Simulation summary

Q: What does r2SCAN+rVV10 give for tin diselenide [R-3m] (at 4.5 GPa)?
A: The cell parameter a is 3.758 Å, the unit cell dimension c is 17.63 Å, the density is 6.394 g/cm^3, the mean nearest-neighbour (NN) spacing is 2.678 Å, the minimum first-shell distance around Se is 2.678 Å and the first-shell Se bond distance (max.) is 2.678 Å.
As measured, SnSe2 (trigonal, P-3m1) at ambient pressure has a density of 6.01 g/cm³.

Q: What does r2SCAN give for Co3Ga2Ge2 [Immm]?
A: The cell parameter a is 3.885 Å, the cell parameter along the b axis is 4.033 Å, the unit cell dimension c is 11.50 Å, the density is 8.502 g/cm^3 and the mean nearest-neighbour (NN) spacing is 2.380 Å.

Task: estimate the r2SCAN result for ZrGaSe [P4/nmm].
Answer: cell parameter a 3.684 Å, unit cell dimension c 8.573 Å, density 6.848 g/cm^3 and mean nearest-neighbour (NN) spacing 2.711 Å

Task: estimate the HSE06+D3 result for IBr3 [P-1] (at 2 GPa).
Answer: cell parameter a 5.500 Å, cell parameter along the b axis 5.908 Å, unit cell dimension c 8.487 Å, density 4.811 g/cm^3, mean nearest-neighbour (NN) spacing 2.593 Å and minimum first-shell distance around Br 2.503 Å

Task: estimate the r2SCAN result for Al2SbAs [P4/mmm] (+2.4% uniaxial strain along [110]).
Answer: cell parameter a 3.949 Å, unit cell dimension c 5.463 Å, density 4.887 g/cm^3, mean nearest-neighbour (NN) spacing 2.731 Å, minimum first-shell distance around Al 2.731 Å and first-shell Al bond distance (max.) 2.834 Å

Task: estimate the r2SCAN result for SrYPt2Zn [F222].
Answer: cell parameter a 6.100 Å, cell parameter along the b axis 6.104 Å, unit cell dimension c 12.32 Å, density 9.155 g/cm^3, mean nearest-neighbour (NN) spacing 2.841 Å and average bond length from Y to its 8 closest atoms 2.914 Å

Q: What does r2SCAN give for CuInSiS4 [I-4]?
A: The cell parameter a is 5.596 Å, the unit cell dimension c is 9.745 Å, the density is 3.642 g/cm^3 and the mean nearest-neighbour (NN) spacing is 2.209 Å.

Q: What does r2SCAN give for A15 Cr3Pt [Pm-3n] (at 3 GPa)?
A: The cell parameter a is 4.621 Å, the density is 11.82 g/cm^3, the mean nearest-neighbour (NN) spacing is 2.379 Å, the minimum first-shell distance around Cr is 2.310 Å, the first-shell Cr bond distance (max.) is 2.830 Å and the relative change in volume ΔV/V_0 is -1.045 %.
As measured, Cr3Pt (A15, Pm-3n) at ambient pressure has a = 4.706 Å.

Q: What does r2SCAN give for beryllium oxide [F-43m]?
A: The cell parameter a is 3.801 Å, the density is 3.024 g/cm^3, the mean nearest-neighbour (NN) spacing is 1.646 Å, the minimum first-shell distance around Be is 1.646 Å and the first-shell Be bond distance (max.) is 1.646 Å.
In experiments on BeO (P63mc), the density is 3 g/cm³ (fiber).

Q: What does r2SCAN give for AuCu3 [R-3m]?
A: The cell parameter a is 5.288 Å, the unit cell dimension c is 6.453 Å, the density is 12.36 g/cm^3, the mean nearest-neighbour (NN) spacing is 2.638 Å and the average bond length from Au to its 12 closest atoms is 2.641 Å.

Q: What does HSE06 give for RaCd2Sb2 [P-3m1]?
A: The cell parameter a is 4.846 Å, the unit cell dimension c is 8.352 Å, the density is 6.788 g/cm^3, the mean nearest-neighbour (NN) spacing is 3.056 Å, the minimum first-shell distance around Sb is 2.920 Å and the first-shell Sb bond distance (max.) is 2.994 Å.

Task: estimate the HSE06 result for MgLiCuSnS4 [I-4] (+2% biaxial strain in the (001) plane).
Answer: cell parameter a 5.677 Å, unit cell dimension c 10.79 Å, density 3.265 g/cm^3, mean nearest-neighbour (NN) spacing 2.384 Å, minimum first-shell distance around Cu 2.349 Å and first-shell Cu bond distance (max.) 2.349 Å

Task: estimate the r2SCAN result for Sc3Tl2InTe6 [C2/m].
Answer: cell parameter a 7.363 Å, cell parameter along the b axis 12.75 Å, unit cell dimension c 8.432 Å, density 6.243 g/cm^3, mean nearest-neighbour (NN) spacing 3.068 Å and lattice parameter β (conventional cell) 106.9 °

Task: estimate the r2SCAN+D3(BJ) result for silicon phosphide [R3m] (at 4 GPa).
Answer: cell parameter a 3.465 Å, unit cell dimension c 21.41 Å, density 2.644 g/cm^3, mean nearest-neighbour (NN) spacing 2.233 Å, minimum first-shell distance around P 2.232 Å and first-shell P bond distance (max.) 2.234 Å
When SiP (Cmc21) at ambient pressure is measured, the density is 2.4 g/cm³ (powder).

Task: estimate the PBEsol result for NiGaO3 [P6_3/mmc] (-0.5% (11-20) biaxial strain).
Answer: cell parameter a 3.126 Å, unit cell dimension c 11.54 Å, density 5.971 g/cm^3, mean nearest-neighbour (NN) spacing 1.918 Å, minimum first-shell distance around O 1.809 Å and first-shell O bond distance (max.) 2.018 Å

Task: estimate the HSE06 result for Cu2InAlTe4 [I-4].
Answer: cell parameter a 6.160 Å, unit cell dimension c 12.27 Å, density 5.558 g/cm^3, mean nearest-neighbour (NN) spacing 2.635 Å and average bond length from Cu to its 4 closest atoms 2.612 Å

Task: estimate the r2SCAN result for wurtzite aluminum arsenide [P6_3mc].
Answer: cell parameter a 4.005 Å, unit cell dimension c 6.587 Å, density 3.700 g/cm^3, mean nearest-neighbour (NN) spacing 2.456 Å, minimum first-shell distance around As 2.456 Å and first-shell As bond distance (max.) 2.466 Å
In experiments on AlAs (zincblende, F-43m), the density is 3.76 g/cm³.

Q: What does r2SCAN give for InGa3P2Sb2 [R3m]?
A: The cell parameter a is 4.165 Å, the unit cell dimension c is 41.28 Å, the density is 5.055 g/cm^3, the mean nearest-neighbour (NN) spacing is 2.491 Å, the minimum first-shell distance around Sb is 2.596 Å and the first-shell Sb bond distance (max.) is 2.790 Å.

Task: estimate the r2SCAN result for Na2NiZnO4 [P2/m] (+2.4% uniaxial strain parallel to [100]).
Answer: cell parameter a 5.380 Å, cell parameter along the b axis 2.918 Å, unit cell dimension c 5.508 Å, density 4.777 g/cm^3, mean nearest-neighbour (NN) spacing 2.040 Å and minimum first-shell distance around Ni 1.923 Å

Task: estimate the r2SCAN result for AcHgO6I [P312] (-3% (0001) biaxial strain).
Answer: cell parameter a 5.475 Å, unit cell dimension c 5.322 Å, density 7.819 g/cm^3, mean nearest-neighbour (NN) spacing 1.997 Å, minimum first-shell distance around Hg 2.307 Å and first-shell Hg bond distance (max.) 2.307 Å

Task: estimate the r2SCAN result for ZnAlPSe [R3m] (+1.6% (0001) biaxial strain).
Answer: cell parameter a 3.983 Å, unit cell dimension c 19.17 Å, density 3.826 g/cm^3, mean nearest-neighbour (NN) spacing 2.378 Å, minimum first-shell distance around Zn 2.337 Å and first-shell Zn bond distance (max.) 2.481 Å

Task: estimate the PBEsol result for CsCl-type nickel monoaluminide.
Answer: cell parameter a 2.863 Å, density 6.065 g/cm^3, mean nearest-neighbour (NN) spacing 2.479 Å and average bond length from Ni to its 8 closest atoms 2.479 Å
As measured, NiAl (Pm-3m) has a = 2.88 Å (CsCl type, 298 K) and a density of 5.86 g/cm³.

Task: estimate the r2SCAN result for delta-titanium nitride.
Answer: cell parameter a 4.232 Å, density 5.420 g/cm^3, mean nearest-neighbour (NN) spacing 2.116 Å, minimum first-shell distance around N 2.116 Å and first-shell N bond distance (max.) 2.116 Å
In experiments on it, a = 4.24 Å (rock salt, 300 K) and the density is 5.39 g/cm³ (B1, 298 K, composition about TiN0.97).

Q: What does r2SCAN give for Zr3ZnIn2 [P4/mmm]?
A: The cell parameter a is 3.127 Å, the unit cell dimension c is 12.72 Å, the density is 7.594 g/cm^3, the mean nearest-neighbour (NN) spacing is 3.010 Å and the average bond length from Zr to its 12 closest atoms is 3.086 Å.